Mg₃ZnSTe₃ in R3m, No. 160 | r2SCAN (remark: without LO-TO splitting) | highest phonon wavenumber at q = 0 (without LO–TO splitting): 299 cm⁻¹
LaSn₂Sb in P4/mmm, No. 123 | PBEsol (remark: without LO-TO splitting) | highest phonon wavenumber at q = 0 (without LO–TO splitting): 145 cm⁻¹
3R-copper aluminum oxide, +3% isotropic strain within the (101̄0) plane | PBEsol (remark: without LO-TO splitting) | highest phonon wavenumber at q = 0 (without LO–TO splitting): 690 cm⁻¹ [expt.: unstrained CuAlO2 (delafossite, R-3m): highest zone-centre phonon 767 cm⁻¹ (powder, Raman spectroscopy)]
Ba₂Au in P3̄m1, No. 164, under +3% shear between [112̄0] and [0001] | PET-OMat-S (machine-learned potential) (remark: without LO-TO splitting) | highest phonon wavenumber at q = 0 (without LO–TO splitting): 107 cm⁻¹
MgSc2N in R-3m | MACE-MPA-0 (machine-learned potential) (remark: without LO-TO splitting) | highest phonon wavenumber at q = 0 (without LO–TO splitting): 389 cm⁻¹
NbAl₂Mn₃ in P4/mmm, No. 123 | HSE06 (remark: without LO-TO splitting) | highest phonon wavenumber at q = 0 (without LO–TO splitting): 274 cm⁻¹
HfNbSi2C4 in P3m1 | r2SCAN (remark: without LO-TO splitting) | highest phonon wavenumber at q = 0 (without LO–TO splitting): 817 cm⁻¹
Al₂S₃ (aluminum sulfide) in C2/m, No. 12, under biaxial strain of -3% in the (001) plane, other dimensions fixed | rVV10 (remark: without LO-TO splitting) | highest phonon wavenumber at q = 0 (without LO–TO splitting): 548 cm⁻¹
Ag₆AsPS₈ in Pm, No. 6, uniaxially strained by -1.6% along [100] | PBEsol (remark: without LO-TO splitting) | highest phonon wavenumber at q = 0 (without LO–TO splitting): 502 cm⁻¹
V2Ag in Fmmm | r2SCAN+SOC (remark: without LO-TO splitting) | highest phonon wavenumber at q = 0 (without LO–TO splitting): 306 cm⁻¹
In₂AlNP₂ in P3m1, No. 156 | PBEsol (remark: without LO-TO splitting) | highest phonon wavenumber at q = 0 (without LO–TO splitting): 673 cm⁻¹
V₂Al in Cmcm, No. 63 | PET-OMat-S (machine-learned potential) (remark: without LO-TO splitting) | highest phonon wavenumber at q = 0 (without LO–TO splitting): 377 cm⁻¹
In₆PSb₅ in C222, No. 21, under +2.25% shear between [100] and [010] | r2SCAN (remark: without LO-TO splitting) | highest phonon wavenumber at q = 0 (without LO–TO splitting): 287 cm⁻¹
MgYAu₄ in F4̄3m, No. 216 | BEEF-vdW (remark: without LO-TO splitting) | highest phonon wavenumber at q = 0 (without LO–TO splitting): 200 cm⁻¹
CsCl-type rhodium aluminide, -2% isotropic strain within the (110) plane | r2SCAN (remark: without LO-TO splitting) | highest phonon wavenumber at q = 0 (without LO–TO splitting): 332 cm⁻¹
LuInGa in P6̄m2, No. 187 | HSE06 (remark: without LO-TO splitting) | highest phonon wavenumber at q = 0 (without LO–TO splitting): 179 cm⁻¹
CdGaAlSSe₃ in P1, No. 1 | HSE06 (remark: without LO-TO splitting) | highest phonon wavenumber at q = 0 (without LO–TO splitting): 418 cm⁻¹
FeSnF₆ in R3̄, No. 148 | PET-OMat-S (machine-learned potential) (remark: without LO-TO splitting) | highest phonon wavenumber at q = 0 (without LO–TO splitting): 562 cm⁻¹
KCl₂F in P4/mmm, No. 123 | r2SCAN (remark: without LO-TO splitting) | highest phonon wavenumber at q = 0 (without LO–TO splitting): 457 cm⁻¹
Cu₂CdGeS₂Se₂ in Fmm2, No. 42, -3.6% isotropic strain within the (001) plane | CAM-B3LYP (remark: without LO-TO splitting) | highest phonon wavenumber at q = 0 (without LO–TO splitting): 382 cm⁻¹
NiAs-type SnCu | PET-OMAD-S (machine-learned potential) (remark: without LO-TO splitting) | highest phonon wavenumber at q = 0 (without LO–TO splitting): 233 cm⁻¹
Cd₂Zn in C2/m, No. 12 | HSE06 (remark: without LO-TO splitting) | highest phonon wavenumber at q = 0 (without LO–TO splitting): 153 cm⁻¹
WCo₂GeSi₂ in P4mm, No. 99 | PBEsol (remark: without LO-TO splitting) | highest phonon wavenumber at q = 0 (without LO–TO splitting): 383 cm⁻¹
RbTl₂NbSe₄ in I4̄2m, No. 121, at p = 2 GPa | HSE06 (remark: without LO-TO splitting) | highest phonon wavenumber at q = 0 (without LO–TO splitting): 323 cm⁻¹